r²SCAN run on Rb2TiTe3O12 in R-3m, No. 166 finished: atomic volume = 14.4 Å³ per atom
r²SCAN run on ScNiSi in Pnma, No. 62 finished: atomic volume = 14.7 Å³ per atom; vs measured: volume = 14.81 Å³/atom (diffraction)